DFT results

B2 cobalt monoaluminide (Pm-3m, no. 221), at p = 3 GPa by CHGNet 0.3.0 (machine-learned potential) => volume 11.4 Å^3/atom
SrAl2ZrO6 (R32, no. 155) by SevenNet-0+D3(BJ) (machine-learned potential) => volume 10.3 Å^3/atom
Hf3Si3N8 (Imm2) by LDA => volume 10.8 Å^3/atom
ZrTi3N4 (I4/mmm) by GGA-PBEsol => volume 10.0 Å^3/atom
ordered Ge0.5Si2.5N4 (I-4, no. 82), +2.25% equibiaxial strain in (100) by GFN1-xTB (tight binding) => volume 10.9 Å^3/atom
Ni3Cu3Sn2 (Pm, no. 6), +1% [100] uniaxial strain by PET-MAD-S 1.6 (machine-learned potential) => volume 13.2 Å^3/atom
KNaSbNbO6 (F-43m), -1.5% biaxial strain in the (110) plane by PET-OMAD-S (machine-learned potential) => volume 12.2 Å^3/atom
ZrSnS4 (P-4m2, no. 115) by GGA-PBEsol => volume 21.0 Å^3/atom
Y4HfZrO10 (Amm2) by SevenNet-0 (machine-learned potential) => volume 16.0 Å^3/atom
In2GaYN4 (Pm) by GGA-PBEsol => volume 14.9 Å^3/atom
CuSe (Cmcm) by PET-MAD-S 1.6 (machine-learned potential) => volume 19.7 Å^3/atom [experiment: CuSe (P63/mmc): volume = 19.31 Å³/atom (diffraction)]
ordered Ba0.5Sr0.5ZrO3 (P4/mmm, no. 123) by GGA-PBEsol => volume 14.3 Å^3/atom
LiCdGa2 (P2/m, no. 10) by GGA-PBEsol => volume 17.4 Å^3/atom
Sn3HfTi2O9 (P4mm, no. 99) by SevenNet-0 (machine-learned potential) => volume 13.9 Å^3/atom
low cristobalite (silicon(IV) oxide), -2% [110] uniaxial strain by GGA-PBEsol => volume 12.6 Å^3/atom [experiment: unstrained SiO2 (P41212): volume = 14.40 Å³/atom (338 K, diffraction)]
ordered YTa0.5Nb0.5O4 (C2, no. 5), +3% [010] uniaxial strain by GGA-PBE => volume 12.7 Å^3/atom
HfMoN2 (P-6m2) by r²SCAN => volume 12.6 Å^3/atom
BiSbTe3 (C2/m, no. 12) by PBE+D3(BJ) => volume 31.8 Å^3/atom
TaWS2Se2 (P3m1, no. 156) by LDA => volume 18.8 Å^3/atom
Bi2Al4O9 (Pbam), -2.25% biaxial strain in the (001) plane by PET-OMat-S+D3(BJ) (machine-learned potential) => volume 11.6 Å^3/atom [experiment: unstrained Bi2Al4O9 (Pbam): volume = 11.91 Å³/atom (300 K, diffraction)]
TaVO5 (I4mm, no. 107) by r²SCAN => volume 17.0 Å^3/atom [experiment: TaVO5 (Pnma): volume = 16.19 Å³/atom (diffraction)]
PtNi2 (I4/mmm, no. 139) by EAM (force field) => volume 11.8 Å^3/atom
auricupride (AuCu3) by PW91 => volume 13.5 Å^3/atom [experiment: volume = 13.08 Å³/atom (diffraction)]
BaSc2ZrS4 (C2/m, no. 12), +1.5% equibiaxial strain in (001) by MACE-MPA-0 (machine-learned potential) => volume 22.6 Å^3/atom